First-principles data

At the r2SCAN, at 300 K with vibrations level, Na24BeTe7F12 (Amm2) shows a mean atomic volume at T = 300 K (r²SCAN, lattice vibrations included) of 19.37 Å3/atom.
At the Boltzmann equation in PBEsol level, Li4MgWN4 (Pmmn) (temperature: 300) shows a PBEsol-BTE ⟨κ_lat⟩ at 300 K of 9.71 W/mK, a lattice thermal conductivity along the least conductive direction at 300 K (BTE, PBEsol) of 7.34 W/mK, a PBEsol-BTE phonon thermal conductivity anisotropy factor (maximum/minimum) at T = 300 K of 1.54, a PBEsol-BTE average phonon linewidth normalized by frequency at 300 K of 1.5 % and a fraction of lattice thermal conductivity due to wave-like tunneling at 300 K from the Boltzmann transport equation with PBEsol of 4 %.
According to phonons alone in r2SCAN, at 300 K, Heusler LiNi2Ge has a r2SCAN electron mean free path at 300 K of 10.0 nm.
At the DFT-PBEsol level, RhGaGe (F-43m) shows a crystal density of 8.12 g cm⁻³ and a density of states at the Fermi level of 0.55 per eV per atom.
At the DFT (r2SCAN) level, PbSb2O6-type CaSb2O6 (P-31m) shows a hole effective mass in the heaviest direction of 8.62 m0, a splitting between the top two valence bands at the VBM of 0.50 eV, a minimum CB to CB+1 separation ΔE_min around the CBM of 2.92 eV, a minimum VB1–VB2 splitting over states near the VBM of 0.13 eV, a magnitude of the exchange splitting of the conduction band edge of 0.00 eV and a depth of the highest opposite-spin valence state below the valence band maximum of 0.00 eV.
At the HSE06+D3 level, BaSnS3 (Pnma) shows a calculated energy band gap of 1.73 eV.
According to optB86b-vdW, CsNbB2O6 (Cm) has a net spin moment of 0.00 μB/atom.
At the DFT-PBEsol level, Nb2CH (P3m1) shows a product λ⟨ω²⟩ of EPC constant and mean square phonon frequency of 721 meV² and a logarithmic average phonon frequency ω_log of 30.5 meV.
According to DFT (r2SCAN), LiSrH2F (P4mm) has a mean atomic volume of 11.0 Å3/atom.
According to DFT-PBEsol, LiPdTl2 (Fm-3m) has a logarithmic average phonon frequency ω_log with spin-orbit coupling of 6.5 meV, a London penetration depth λL in the clean limit, including SOC of 36 nm, a clean-limit coherence length with SOC of 722 nm, a Fermi-surface variation of the superconducting energy gap Δ, spin-orbit interaction included of 17 % and an electron–phonon coupling constant times mean square phonon energy, including spin–orbit coupling of 71 meV².
According to r2SCAN+rVV10, HgAs2O6 (P-31m) has a mean atomic volume of 11.4 Å3/atom. As measured, it has a volume of 11.28 Å³/atom (293 K, diffraction).
According to DFT (r2SCAN), Li2Ge2Te3 (Cm) has a mean atomic volume of 26.2 Å3/atom.
According to DFT (r2SCAN), CaCu4In (F-43m) has an electron-phonon resistivity at 300 K of 14.5 μΩ-cm.
According to DFT (r2SCAN), Na2BaSnS4 (I-42m) has a crystal density of 3.35 g cm⁻³ and a cohesive energy Ec of 3.81 eV/atom. In the lab, Na2BaSnS4 (tetragonal, I-42d) shows a density of 3.498 g/cm³ (single crystal, calculated from X-ray cell).
At the hybrid DFT (HSE06) level, W3O6(BO3)2 (P31m) shows a calculated Eg^dir of 3.70 eV.
According to an optimally tuned hybrid (PBE-based), RuBi4I2 (I4/m) has an optimally tuned short-range exact-exchange fraction of 6.2 % and a second central moment of the Wannier function used in the tuning procedure of 4.30 Å².